Calculated properties

[DFT-PBEsol] Ag-Al compound AgAl5 [#189] (remark: without LO-TO splitting): ω_max(Γ) = 281 cm⁻¹
[DFT-r2SCAN] Rb2CsAsF6 [#146] (remark: without LO-TO splitting): ω_max(Γ) = 497 cm⁻¹
[DFT-PBEsol] GaTi4B2S [#187] (remark: without LO-TO splitting): ω_max(Γ) = 607 cm⁻¹
[rVV10] Bi3AlSe6 (bismuth aluminum selenide) [#160] (remark: without LO-TO splitting): ω_max(Γ) = 278 cm⁻¹
[SevenNet-0+D3(BJ) (machine-learned potential)] HgHfI6 (mercury hafnium iodide) [#148] (remark: without LO-TO splitting): ω_max(Γ) = 134 cm⁻¹
[AM05] InN [F-43m] (remark: without LO-TO splitting): ω_max(Γ) = 438 cm⁻¹ [experiment: InN (F-43m): highest zone-centre phonon = 457 cm⁻¹ (film, Raman scattering)]
[DFT-HSE06] TlNa2KBrCl3 [#6], -1.5% (001) biaxial strain (remark: without LO-TO splitting): ω_max(Γ) = 171 cm⁻¹
[DFT-HSE06] Cs-K-In-Pb compound CsKIn2Pb2 [#99] (remark: without LO-TO splitting): ω_max(Γ) = 125 cm⁻¹
[DFT-r2SCAN] ordered CdS0.75Te0.25 [#8], -1.5% strain applied along the [100] axis (remark: without LO-TO splitting): ω_max(Γ) = 280 cm⁻¹
[DFT-HSE06] Nb-Ti-Mo compound Nb3TiMo4 [#123] (remark: without LO-TO splitting): ω_max(Γ) = 282 cm⁻¹
[SevenNet-0 (machine-learned potential)] Cd2YSbO6 [#146], at the lattice parameters of YCd2BiO6 (remark: without LO-TO splitting): ω_max(Γ) = 595 cm⁻¹
[MACE-MPA-0 (machine-learned potential)] Ti-Al compound TiAl3 [#221], at 12 gigapascals (remark: without LO-TO splitting): ω_max(Γ) = 398 cm⁻¹
[DFT-PBEsol] In3BiTe4 (indium bismuth telluride) [#139] (remark: without LO-TO splitting): ω_max(Γ) = 107 cm⁻¹
[DFT-r2SCAN] AlAgSO5 [#15] (remark: without LO-TO splitting): ω_max(Γ) = 1123 cm⁻¹
[optB88-vdW] Ti-Mn-Rh-Pb compound TiMnRhPb [#216] (remark: without LO-TO splitting): ω_max(Γ) = 210 cm⁻¹
[SevenNet-l3i5 (machine-learned potential)] Mg3ZnTi2O8 (magnesium zinc titanium oxide) [#166] (remark: without LO-TO splitting): ω_max(Γ) = 748 cm⁻¹
[PET-OMAD-S+D3(BJ) (machine-learned potential)] ZrSn2S2Se4 [C2/m], at 2 GPa (remark: without LO-TO splitting): ω_max(Γ) = 312 cm⁻¹
[SevenNet-l3i5 (machine-learned potential)] Pd-Cu-Al compound PdCu2Al3 [#123] (remark: without LO-TO splitting): ω_max(Γ) = 299 cm⁻¹
[DFT-HSE06] Y-Cu-Zn compound YCu4Zn2 [#139], (001) biaxial strain, ε∥ = +2.25%, ε⊥ = 0 (remark: without LO-TO splitting): ω_max(Γ) = 247 cm⁻¹
[DFT-PBEsol] Mg-Ti-Cu compound MgTi2Cu3 [#123] (remark: without LO-TO splitting): ω_max(Γ) = 260 cm⁻¹
[DFT-HSE06] Rh-Ag compound RhAg4 [#87], -2.4% strain applied along the [001] axis (remark: without LO-TO splitting): ω_max(Γ) = 167 cm⁻¹
[DFT-HSE06] InBiSe4 (indium bismuth selenide) [#13] (remark: without LO-TO splitting): ω_max(Γ) = 275 cm⁻¹
[DFT-PBEsol] B4PAs2Sb [Pmm2], +1% biaxial strain in the (100) plane (remark: without LO-TO splitting): ω_max(Γ) = 711 cm⁻¹
[DFT-r2SCAN] FeGe2 [I4/mcm], -2.4% uniaxial strain along [001] (remark: without LO-TO splitting): ω_max(Γ) = 347 cm⁻¹
[DFT-HSE06] Na2HgSiS3Se [Cm] (remark: without LO-TO splitting): ω_max(Γ) = 547 cm⁻¹
[DFT-r2SCAN] MoCrSi3C5 [#160] (remark: without LO-TO splitting): ω_max(Γ) = 806 cm⁻¹
[DFT-PBEsol] Be2Cd2SeTe3 [Amm2] (remark: without LO-TO splitting): ω_max(Γ) = 463 cm⁻¹
[DFT-PBEsol] NaCaLuH6 (sodium calcium lutetium hydride) [#174], (0001) biaxial strain, ε∥ = -1.5%, ε⊥ = 0 (remark: without LO-TO splitting): ω_max(Γ) = 1245 cm⁻¹
[EAM (force field)] Pd-Co-Au compound Pd2CoAu [#123] (remark: without LO-TO splitting): ω_max(Γ) = 237 cm⁻¹
[optB88-vdW] Ru-Ni-Cu-Ga compound RuNiCuGa [#216] (remark: without LO-TO splitting): ω_max(Γ) = 237 cm⁻¹
[DFT-r2SCAN] LuScTa2O8 (lutetium scandium tantalum oxide) [#5] (remark: without LO-TO splitting): ω_max(Γ) = 822 cm⁻¹
[DFT-PBEsol] Sc-Ir-Ga compound ScIr2Ga [#225], +1% (110) biaxial strain (remark: without LO-TO splitting): ω_max(Γ) = 288 cm⁻¹